DFT results

GGA-PBE predicts that cubic Li4FeF7 (lithium iron fluoride) (F-43m) has a formation energy of -2.70 eV per atom. GGA-PBEsol predicts that rhombohedral Fe-Co-Ni compound FeCoNi2 (R-3m) ((0001) in-plane biaxial strain of -1.5%) has a volume of 10.3 Å³ per atom. MACE-MPA-0 (machine-learned potential) predicts that cubic ordered Sn0.125Si0.875 (P-43m) ((001) plane strained biaxially by +1%, remaining dimensions unchanged) has an energy relative to the unstrained cell of 2.513 meV/atom and a mean in-plane stress, positive in tension of 1.778 GPa. PBE+D3(BJ) gives trigonal ordered W0.5Mo0.5SeTe (P3m1) (shear strain of +6.75% between the [11-20] and [0001] directions) a hole mass (harmonic mean over directions) of 1.027 m_e, an energy relative to the unstrained cell of 7.631 meV/atom and a shear stress of 1.455 GPa. GGA-PBEsol gives monoclinic ordered Ta0.25Nb0.75Se2 (P2/m) a formation energy of -0.68 eV per atom. GGA-PBEsol predicts that Sb4TeSe (P-3m1) has a formation energy of -0.08 eV per atom. r²SCAN gives InAs (indium arsenide) ((110) in-plane biaxial strain of +1.5%) a volume of 29.1 Å³ per atom. When unstrained InAs (F-43m) is measured, the volume is 27.79 Å³/atom (diffraction). PET-OMAD-S (machine-learned potential) predicts that cubic BaPtSi (barium platinum silicide) (P2_13) has a formation energy of -0.96 eV per atom. PET-OMat-S+D3(BJ) (machine-learned potential) gives In2BPAs2 (I-4m2) a lowest optical phonon at the zone centre (negative if imaginary) of 47.71 cm⁻¹. GGA-PBEsol gives CaCdPb (P-62m) a density of 7.452 g/cm³, a mean distance to the nearest neighbour of 3.064 Å, a lattice constant a of 7.676 Å, a lattice constant c of 4.712 Å and a mean distance from the Pb site to its 9 nearest neighbours of 3.150 Å. HSEsol gives 2H-CuScO2 (P63/mmc) a calculated band gap of 3.74 eV. Experimentally, CuScO2 (phase not stated) has an optical gap of 3.3 eV. PET-OMat-S (machine-learned potential) gives tetragonal Hf2Ti2VN5 (hafnium titanium vanadium nitride) (I4/mmm) a volume of 10.5 Å³ per atom. GGA-PBEsol predicts that NaLiCu2Se2 (P4mm) (-1.5% uniaxial strain along [001]) has a lattice constant a of 3.928 Å, a lattice constant c of 6.677 Å, a density of 5.076 g/cm³, a mean distance to the nearest neighbour of 2.603 Å, a shortest distance from Li to its first shell of neighbours of 2.816 Å and a longest distance from Li to its first shell of neighbours of 3.104 Å. GGA-PBEsol gives cubic Pb2TiMoO6 (lead titanium molybdenum oxide) (Fm-3m) a volume of 12.4 Å³ per atom. GGA-PBEsol predicts that rhombohedral Au-Al compound AuAl (R-3m) has a formation energy of -0.31 eV per atom. In the lab, AuAl (phase not stated) shows a formation enthalpy of -18.5 kcal/mol, or -0.401 eV/atom (298 K). DFT-LDA predicts that tetragonal Cs2HgF4 (cesium mercury fluoride) (I4/mmm) has a lowest optical phonon at the zone centre (negative if imaginary) of 44.90 cm⁻¹ and a mean electronic relative permittivity of 2.896. RPBE predicts that B3 ZrC has a volume of 16.7 Å³ per atom. As measured, ZrC (Fm-3m) has a volume of 12.98 Å³/atom (298 K, diffraction). GGA-PBE gives orthorhombic ordered Sr3Si0.5Ge0.5O (Imm2) a calculated smallest direct gap of 0.211 eV. DFT-LDA predicts that PbH2 (Pnma) has a calculated band gap of 0.71 eV. PET-MAD-S 1.6 (machine-learned potential) predicts that Sc2AlGaSiO8 (Cm) (+2% biaxial strain in the (010) plane) has a volume of 10.7 Å³ per atom. GGA-PBEsol predicts that orthorhombic ordered Ta0.5Nb0.5W (Pmmm) has a transverse speed of sound in a polycrystal of 2.255 km/s and an elastic Debye temperature of 296.8 K. GLLB-SC predicts that monoclinic Cs2PbSe3 (cesium lead selenide) (C2/m) (at p = 3 GPa) has an electron effective mass of 0.63 electron masses. DFT-LDA predicts that SbVS4 (P63/mmc) (no spin) has a density of states within about 0.4 eV of the Fermi level of 0.655 states/eV per atom. GGA-PBEsol gives cubic ordered Ba0.5Sr0.5TiO3 (Fm-3m) a lattice constant a of 7.876 Å, a density of 5.666 g/cm³ and a mean distance to the nearest neighbour of 2.132 Å. PET-OMAD-S (machine-learned potential) predicts that tetragonal ordered PbS0.25Se0.75 (I4/mmm) (uniaxial [001] strain of +2.25%, laterally clamped) has an energy relative to the unstrained cell of 4.945 meV/atom and a uniaxial stress, positive in tension of 2.422 GPa. DFT-LDA predicts that orthorhombic Co-Ni-Sn compound CoNiSn2 (Pmm2) (uniaxial [100] strain of +2.4%, laterally clamped) has a magnetic moment of 0.08 μB per atom. GGA-PBE gives orthorhombic ordered Ta0.25Nb0.75C (Cmmm) a volume of 11.3 Å³ per atom. GGA-PBEsol gives LiScO2 (P41212) an elastic constant C13 of 58.68 GPa, an elastic constant C33 of 123.6 GPa, an elastic constant C44 of 30.09 GPa and a Poisson's ratio (Hill average) of 0.372. GGA-PBE gives monoclinic ordered Ga0.5In0.5As (C2/m) a mean distance from the As site to its 8 nearest neighbours of 3.018 Å. PBE+D3(BJ) predicts that SnSSe (P-6m2) (on the lattice of TiSSe) has a mean distance to the nearest neighbour of 2.632 Å and a mean distance from the Sn site to its 6 nearest neighbours of 2.632 Å. GGA-PBEsol predicts that rhombohedral ordered Sn0.75Si0.25O2 (R-3) has a volume of 10.1 Å³ per atom. PBE+U predicts that orthorhombic LiNiHfO4 (lithium nickel hafnium oxide) (Cmcm) has a magnetic moment of 0.14 μB per atom.